crystal & space group & functional & result & observed \\
\hline
double perovskite WCa$_3$O$_6$ & - & DFT-HSE06 & calculated min. direct gap 4.90 eV & - \\
AlGaMgTe$_4$ & I$\bar{4}$, no. 82 & DFT-HSE06 & calculated min. direct gap 2.55 eV & - \\
MgBi$_2$O$_6$ & P$\bar{3}$1m, no. 162 & DFT-HSE06 & calculated min. direct gap 2.16 eV; ρ 7.75 g/cc; ΔE vs. competing phases 156 meV per atom & MgBi2O6 (P42/mnm): band gap = 1.8 eV (approximate, n-type conducting) \\
langasite-type NbGa$_3$Ba$_3$Si$_2$O$_{14}$ & - & DFT-HSE06 & calculated min. direct gap 5.36 eV; ρ 5.02 g/cc; ΔE vs. competing phases -12 meV per atom & - \\
ZrBaN$_2$ & P4/nmm, no. 129 & DFT-r2SCAN & calculated min. direct gap 1.44 eV & smallest direct gap = 1.99 eV (298 K, diffuse reflectance) \\
Ba2ZnN2 & I4/mmm & DFT-HSE06 & calculated min. direct gap 1.39 eV; ρ 5.43 g/cc; ΔE vs. competing phases -14 meV per atom & - \\
Mo$_2$YLiO$_8$ & I$\bar{4}$, no. 82 & DFT-HSE06 & calculated min. direct gap 4.78 eV; calculated E$_g$ (with SOC) 4.78 eV; ρ 4.71 g/cc; ΔE vs. competing phases 62 meV per atom & Mo2YLiO8 (scheelite, I41/a): density = 4.67 g/cm³ (single crystal) \\
CdMg$_2$Se$_3$ & Cc, no. 9 & r²SCAN+rVV10 & calculated min. direct gap 2.45 eV & - \\